Computed values

Hf1 N1 Ta2 [P4/nmm], carbon interstitial (Cᵢ) by r²SCAN (remark: sensitive to the k-mesh) -> binding energy (BE) of one additional C atom 1.58 eV
LaNbO4 [P21/c] by HSE06 -> average volume per atom 14 Å3/atom [experimental value: LaNbO4 (C2/c): volume 13.95 Å³/atom (diffraction)]
Se4 V2 Zr1 [C2/m] by r²SCAN -> magnetic moment 0.0 μ_B/atom
In2 Se1 Te1(11-20) surface [R3m] by r²SCAN -> surface energy σ 0.5 J m-2
Co3 La2 O9 Sr1 [P-1] by r²SCAN -> maximum local magnetic moment 2.70 μB, μ_0M_s 0.48 T, magnetic energy difference ΔE = E_other − E_FM (lowest-energy other order) 49 meV per magnetic atom
olivine-type Mg₂GeSe₄ by HSE06 -> theoretical E_gap 2.4 eV [experimental value: band gap 2.02 eV (orthorhombic, single crystal)]
CdIn2GeAs4 [I-42m] by r2SCAN+rVV10 -> theoretical minimum direct energy gap 0.14 eV, theoretical E_g^SOC 0.07 eV
Al4 Cd1 S1 Sb4 [R3m] by HSE06+D3 -> theoretical E_gap 1.4 eV
Nb2 Ta4 W3(110) surface [I4/mmm], slab: large by RPBE -> adsorption energy of atomic hydrogen at the GGA-RPBE level -0.88 eV
In2 O1 Y4 [I4/mmm] by r²SCAN -> bulk modulus 71 GPa
C1 N2 Ti8 [C2/m], isolated Zr solute atom by r²SCAN -> zirconium heat of solution -0.07 eV, ΔH_sol(Zr) at saturation -0.05 eV, volume change per Zr solute atom 5.1 Å^3
MnSI [Pmmn] by r2SCAN+rVV10 -> magnetic moment 1.3 μ_B/atom
O1 Sn1 [Pmn2₁], substitutional sodium on the tin site (Na(Sn)) by a hydrogen-like model (on r2SCAN+rVV10's band mass) (remark: a hydrogen-like estimate) -> acceptor level above the VBM 0.07 eV, depth of the deepest CTL from the closest band edge 0.07 eV
Ru6 Sc5 V1(010) surface [Cmmm] by r²SCAN -> workfunction 4.0 eV
α-Sr3(PO4)2 [R-3m] by HSE06 -> theoretical minimum direct energy gap 7.70 eV, theoretical E_g^SOC 7.53 eV
Cd1 Li2 Se4 Si1 [I-4] by HSE06 -> theoretical E_gap 3.5 eV
Cu2 Ga1 In1 Te4 [I-4] by r²SCAN -> crystallographic density D_x 5.93 g/cm³, decomposition energy (negative if stable) 4 meV atom⁻¹, cohesion energy 3.11 eV/atom
ZrTaCo4 [F-43m] by r²SCAN -> E_form -0.1 eV/atom
Ga16 Mo1 Se32 Te7(110) surface [I4/m] by r²SCAN -> surface energy σ 0.2 J m-2
AgIr(SO4)2 [C2/m] by HSE06 -> magnetic moment 0.0 μ_B/atom
Bi3 O36 Ta12 Y1 [Cm] by r2SCANh -> E_form -2.9 eV/atom
Bi4As2Se3 [P-3m1] by r²SCAN -> average volume per atom 30 Å3/atom
YPtGa3 [Pnma], neutral Y vacancy by r²SCAN -> change in net spin moment caused by a single vacancy 0.00 μB
Ba1 O12 Sr3 Ti4(001) surface [P4/mmm] by r²SCAN -> CO adsorption energy at a metal or metalloid cation site -0.48 eV
Ga1 Ge1 Te1(0001) surface [R-3m] by r2SCAN+rVV10 -> IP 5.2 eV
Ba5 Ir4 La1 O18 [P1] by r²SCAN -> E_form -2.0 eV/atom
Ag2 Ga2 S3 Se1 [C2], substitutional arsenic on the sulfur site (As(S)) by r2SCAN, against HSE06's band edges -> acceptor level above the VBM 1.16 eV, depth of the deepest CTL from the closest band edge 0.87 eV
Ag1 Al1 Se4 Si1 [I-4] by r²SCAN -> magnetic moment 0.0 μ_B/atom
Ge1 Mg1 Zn1 [P4/nmm] by r2SCAN+rVV10 -> modulus of elasticity in shear 16 GPa, elastic modulus (E) 44 GPa
Ag2 S2 Se1 Sn1 [Cmc2₁] by HSE06+D3 -> average volume per atom 25 Å3/atom
Ca1 Mg2 N2 [P-3m1] by r2SCAN+U, scaled to measurement (remark: relaxed in a mixed state, so perhaps too high) -> r²SCAN+U emission energy E_em of Mn²⁺ 1.97 eV
Ba1 Cr1 N2 [P4/nmm] by r²SCAN -> E_form -0.8 eV/atom